- monoclinic Hg3Cs2I8 (Cm): r2SCAN mean atomic volume 48.3 Å^3/atom [experiment: volume 45.23 Å³/atom (294 K, diffraction)]
- cementite (Fe3C): PET-OMATPES (a learned potential that was trained on r2SCAN), at its own relaxed structure and not DFT's mean atomic volume 9.6 Å^3/atom [experiment: volume 9.67 Å³/atom (140 K, diffraction)]
- thenardite-type Cd2SiO4: revTPSS mean atomic volume 12.6 Å^3/atom
- Ni2MnIn (Fm-3m): PBE mean atomic volume 13.9 Å^3/atom [experiment: volume 14.01 Å³/atom (diffraction)]
- hexagonal UB2 (P6/mmm): BLYP mean atomic volume 11.6 Å^3/atom [experiment: volume 11.28 Å³/atom (diffraction)]
- beta-SeCl4: MACE-MPA-0 (a learned potential that was trained on PBE), at its own relaxed structure and not DFT's mean atomic volume 33.6 Å^3/atom [experiment: volume 27.18 Å³/atom (diffraction)]
- tetragonal SnTiRh2 (I4/mmm): PBE mean atomic volume 15.9 Å^3/atom
- orthorhombic HgCs2Se2 (Pbam): r2SCAN0 mean atomic volume 41.6 Å^3/atom [experiment: volume 39.83 Å³/atom (100 K, diffraction)]